{"formula": "rhombohedral Y8PtGe3Te4", "sg": "R-3m, no. 166", "case": "point defect V_Ge[0], 32-atom cell, from the pure elements", "xc": "r²SCAN+SOC", "remark": "doubtful: it includes the strain energy of another functional's geometry", "ΔE_f [eV]": 2.83}
{"formula": "Ba2Mg2PbGe", "sg": "Imma", "xc": "r2SCAN meta-GGA", "density of electronic states g(E) within roughly 0.4 eV on either side of the Fermi level [states/eV per atom]": 0.137, "Voigt–Reuss–Hill shear modulus [GPa]": 22.49, "E_VRH [GPa]": 54.72, "mixing energy relative to BaMgPb and BaMgGe in the P4/nmm structure [meV/atom]": 16.76, "Poisson's ratio (Voigt–Reuss–Hill average)": 0.217, "polycrystalline longitudinal sound velocity [km s⁻¹]": 3.430}
{"formula": "rhombohedral RbLi2BiCl6 (rubidium lithium bismuth chloride)", "sg": "R-3, no. 148", "case": "(11-20)-oriented surface, 13.1 Å film", "xc": "BLYP+D3(BJ)", "remark": "doubtful: the cells may differ in a second way, such as a distortion that only some of them made, so their differences needn't come from the stated change", "VBM depth below vacuum [eV]": 6.47}
{"formula": "trigonal ordered AlAs0.75Sb0.25", "sg": "P3m1, no. 156", "case": "point defect Al_i[0], 64-atom cell, from the pure elements", "xc": "r2SCAN meta-GGA", "ΔE_f [eV]": 3.08}
{"formula": "orthorhombic BaInAgSSe2", "sg": "Cmcm, no. 63", "xc": "optB88-vdW", "remark": "doubtful: it includes the strain energy of another functional's geometry", "formation energy per atom [eV/atom]": -0.99}
{"formula": "CsLiHgSe2", "sg": "I-4m2", "case": "Zn substituting for Li, 1 in 5", "xc": "HSE06 hybrid DFT", "calculated widest gap in the density of states around E_F [eV]": 1.581, "calculated E_gap (HOMO-LUMO) [eV]": 0.000}
{"formula": "ZrVCu2Ge4", "sg": "P4mm", "case": "Ga substituting for Ge (next to 4 Cu and 4 V), 1 in 16", "xc": "PET-OMat-S (machine-learned potential)", "substitution energy [eV]": -0.19}
{"formula": "orthorhombic ordered In0.5Al0.5S", "sg": "Ima2, no. 46", "case": "point defect Zn_Al, 1 in 8", "xc": "r2SCAN meta-GGA", "substitution energy [eV]": 1.58}
{"formula": "monoclinic potassium nitrite", "sg": "P2_1/c, no. 14", "xc": "DFT (PBEsol)", "V/N [Å^3/atom]": 18.0, "expt.": "KNO2 (Cm): volume = 18.41 Å³/atom (diffraction)"}
{"formula": "tetragonal lead titanate", "case": "point defect Sc_Pb, 1 in 8", "xc": "AM05", "remark": "doubtful: it includes the strain energy of another functional's geometry", "substitution energy [eV]": -3.53}
{"formula": "rhombohedral CaAgF3 (calcium silver fluoride)", "sg": "R3c, no. 161", "xc": "HISS", "remark": "doubtful", "hole eff. mass (directional harmonic avg.) [mₑ]": 6.730}
{"formula": "monoclinic scandium oxyfluoride(010) surface", "sg": "P2_1/c, no. 14", "case": "10.2 Å film", "xc": "HSE06 hybrid DFT", "electron affinity (EA) [eV]": 1.15}